When Cu2GeS3 [Imm2] (biaxially strained by +1% in the (001) plane) is calculated with HSE06 (remark: doubtful), the calculated band gap is 0.63 eV. In the lab, unstrained Cu2GeS3 (Cc) shows a band gap of 1.59 eV (exciton photoluminescence).
When GaBiTe2 [R-3m] is calculated with PBEsol, the calculated band gap is 0.00 eV.
When Ca3SiO5 [I4/mcm] is calculated with HSE06, the calculated band gap is 5.73 eV.
We ran HSE06 on LaPd3B [Pm-3m] (at the lattice parameters of YbPd3B) and found that its calculated band gap is 0.00 eV.
When ZrSe2O6 [P-3m1] (biaxially strained by -3% in the (0001) plane) is calculated with SCAN+rVV10, the calculated band gap is 4.29 eV.
We ran B3LYP on ordered Mg0.25Cd0.25Hg0.5S [Pmm2] (at the lattice parameters of MgCdHg2Se4) and found that its calculated band gap is 1.57 eV.
When HfTi2Zn2Al2 [C2/m] is calculated with r2SCAN, the calculated band gap is 0.00 eV.
We ran AM05+U on TiO2 [P3_121] and found that its calculated band gap is 3.63 eV. Measurements on TiO2 (TiO2(B)) find a band gap of 3.0 eV (n-type).
We ran HSE06+D3 on Xe [P63/mmc] (at 2 GPa) and found that its calculated band gap is 7.53 eV. Experimentally, Xe (Fm-3m) at ambient pressure has a band gap of 9.33 eV (limit of the j=3/2 exciton series).
We ran HSE06+D3(BJ) on orthorhombic CuGeO3 [Pmma] (+3% shear strain between [001] and [100]) and found that its calculated band gap is 3.34 eV. Measurements on unstrained CuGeO3 (orthorhombic chain germanate, Pmma) find a band gap of 3.5 eV (optical absorption).
We ran HSE06+D3(BJ) on CH3SiNO [Pnma] and found that its calculated band gap is 7.15 eV.
We ran HSE06 on Pd5Zn4Al [P4/mmm] and found that its calculated band gap is 0.00 eV.
We ran BEEF-vdW on CoTi2Te4 [C2/m] and found that its calculated band gap is 0.00 eV.
When Ce2HfO6 [P-3m1] (-3% [0001] uniaxial strain, lateral dimensions fixed) is calculated with r2SCAN, the calculated band gap is 1.99 eV.
When pyrochlore La2Sn2O7 (under uniaxial strain of -3% in the [110] direction) is calculated with HSE06, the calculated band gap is 4.54 eV. In the lab, unstrained La2Sn2O7 (pyrochlore, Fd-3m) shows a band gap of 4.3 eV.
We ran B3LYP on chalcopyrite CuAlTe2 (biaxially strained by +1.5% in the (001) plane) and found that its calculated band gap is 2.43 eV. Experiment gives unstrained CuAlTe2 (I-42d) a band gap of 2.06 eV.
When Y4PdAu2Zn [R-3m] (+2% [11-20] uniaxial strain, lateral dimensions fixed) is calculated with HSE06, the calculated band gap is 0.00 eV.
We ran HSE06+D3(BJ) on ordered CuSbSe0.75S0.25Te [Pm] (biaxially strained by -3% in the (001) plane) and found that its calculated band gap is 0.86 eV.
When TiSnPtS6 [P-31c] is calculated with B3PW91, the calculated band gap is 1.82 eV.
We ran rev-vdW-DF2 on VTe2 [P6_3mc] (+2.25% (0001) biaxial strain, out-of-plane dimension fixed) and found that its calculated band gap is 0.00 eV.
We ran r2SCAN on Ge3SeTe2 [Pmmn] (+2% (100) biaxial strain, out-of-plane dimension fixed) and found that its calculated band gap is 0.39 eV.
We ran rSCAN on NiCu [P3m1] (at 4 GPa) and found that its calculated band gap is 0.00 eV.
We ran HSE06 on NbCo2Al3 [P4/mmm] and found that its calculated band gap is 0.00 eV.
We ran r2SCAN on Mg8Cu5AuGe2 [C2/m] (at 2 GPa) and found that its calculated band gap is 0.00 eV.